Simulation summary

Be1 Ge2 Mg1 P4 in I-4 by HSE06 -> calculated minimum vertical band gap 2.033 eV, harmonic average of the effective mass of holes over crystal directions 0.297 m0
Au1 Cs1 F6 Rb1 in Cm, +1% biaxial strain parallel to (010) by r2SCAN (remark: without LO-TO splitting) -> highest optical phonon frequency at Γ 574 cm⁻¹
Ba3 O6 W1 in C2/m by mTASK -> harmonic average of the effective mass of holes over crystal directions 1.859 m0
F6 Ge1 Sr1 in Fm-3m, +2.4% biaxial strain parallel to (111) by HSE06 -> calculated minimum vertical band gap 8.596 eV, energy relative to the unstrained structure 2.611 meV atom⁻¹, average of the two in-plane principal stresses (tension taken as positive) 0.947 GPa
Co2 Ge1 Ni2 Ti1 in P4mm by MACE-MPA-0 (machine-learned potential) (remark: doubtful: it relaxed to a cell whose proportions differ from the given one's by over 8%) -> formation energy -0.16 eV/atom
Au1 Li1 Pd2 Sc2 in Amm2 by PBEsol -> elastic-constant Debye temperature TD 260.5 K
Hf1 O8 Pb6 in Fm-3m by PBEsol -> polycrystalline P-wave velocity 3.991 km/s, polycrystalline shear wave velocity 2.133 km/s, elastic-constant Debye temperature TD 272.1 K
Ba2 F1 Lu1 O3 in P4/nmm by HSE06 -> calculated minimum vertical band gap 4.845 eV, harmonic average of the effective mass of holes over crystal directions 1.176 m0, GH 40.50 GPa, polycrystalline Young's modulus (Hill) 105.1 GPa, elastic constant C11 148.2 GPa, elastic constant C12 54.94 GPa
Al in Fm-3m, -2.4% uniaxial strain along [111] by LAK (remark: doubtful: the k-mesh, or the interpolation on it, may be too coarse) -> volume 15.6 A^3/atom; vs experiment: unstrained Al (Fm-3m): volume = 16.60 Å³/atom (diffraction)
Fe3PdN in Pm-3m by r2SCAN -> formation energy -0.15 eV/atom
Ga1 In1 Sc1 Zr1 in P4mm by r2SCAN -> formation energy -0.55 eV/atom
Hg1 S1 Se1 Zn1 in R3m, -1.5% biaxial strain parallel to (0001) by Stillinger-Weber (force field) (remark: without LO-TO splitting) -> highest optical phonon frequency at Γ 432 cm⁻¹
Al3 Co4 Fe1 in P4/mmm by MACE-MPA-0 (machine-learned potential) -> lowest zone-centre optic mode frequency (negative when imaginary) 118.3 cm⁻¹
ordered Mg0.5Cd0.5Cu in I4/mmm, using the MgAgCu2 cell parameters by r2SCAN -> resistivity ρ at 300 K 5.3 μΩ cm
LaRu2Si2B in P4/mmm, on the lattice of LaRu2Al2B by PBEsol+SOC -> near-Fermi-level density of states (DOS, window half-width ≈ 0.2 eV) 0.488 states/eV per atom
SrCd2Ag3 in P6/mmm by optB88-vdW -> near-Fermi-level density of states (DOS, window half-width ≈ 0.2 eV) 0.315 states/eV per atom
Ca2 Cd1 O6 W1 in I4/m, at 6 GPa by HSE06+BSE -> binding energy of the lowest Q = 0 exciton 0.740 eV, n_BSE(589 nm) 2.255
Be1 N1 Na1 in Cmce by PBEsol (remark: without LO-TO splitting) -> highest optical phonon frequency at Γ 999 cm⁻¹
ZnTlAlSe3Te in P1, -1.5% biaxial strain in the (001) plane by B3LYP (remark: without LO-TO splitting) -> highest optical phonon frequency at Γ 344 cm⁻¹
Zn2SSe in P-4m2, +2.4% biaxial strain in the (001) plane by LDA -> volume 20.3 A^3/atom
Li2InAlSe3S in Cm by PET-MAD-S 1.6 (machine-learned potential) -> polycrystalline shear wave velocity 2.292 km/s, elastic-constant Debye temperature TD 265.6 K
Cl4 K2 Pd1 in P4/mmm by r2SCAN (remark: without LO-TO splitting) -> highest optical phonon frequency at Γ 323 cm⁻¹; vs experiment: highest zone-centre phonon = 332 cm⁻¹ (powder, far-infrared spectrum)
MnP-type VS, +1% biaxial strain parallel to (001) by r2SCAN -> near-Fermi-level density of states (DOS, window half-width ≈ 0.2 eV) 0.904 states/eV per atom, energy relative to the unstrained structure 2.248 meV atom⁻¹, average of the two in-plane principal stresses (tension taken as positive) 2.340 GPa
Au3 Te4 V1 in P-43m by PBEsol (remark: without LO-TO splitting) -> highest optical phonon frequency at Γ 240 cm⁻¹
Au1 Cr2 Ni3 Pd2 in Fmmm by BEEF-vdW -> volume 13.9 A^3/atom
Al2 C2 Sr1 in P-3m1, +2.4% biaxial strain parallel to (0001) by PBEsol -> volume 14.5 A^3/atom
stannite Cu2MnSnSe4 in I-42m, +2% biaxial strain in the (001) plane, other dimensions held by r2SCAN -> calculated band gap 0.00 eV; vs experiment: unstrained Cu2MnSnSe4 (kesterite, I-4): band gap = 0.88 eV (direct)
Mo2 Pt1 Ru3 W2 in Cmm2 by HSE06 (remark: doubtful: it includes the strain energy of another functional's geometry) -> formation energy -0.04 eV/atom
Al1 Mn1 Ni1 W1 in F-43m by HSE06 (remark: without LO-TO splitting) -> highest optical phonon frequency at Γ 333 cm⁻¹
ordered In0.2Al0.8N in Imm2 by r2SCAN (remark: doubtful) -> harmonic average of the effective mass of holes over crystal directions 1.111 m0
CaLaIrCu in Amm2 by AM05 -> formation energy -0.33 eV/atom
4H-Ag in P6_3/mmc, +2% biaxial strain parallel to (0001) by r2SCAN (remark: doubtful) -> energy relative to the unstrained structure 7.034 meV atom⁻¹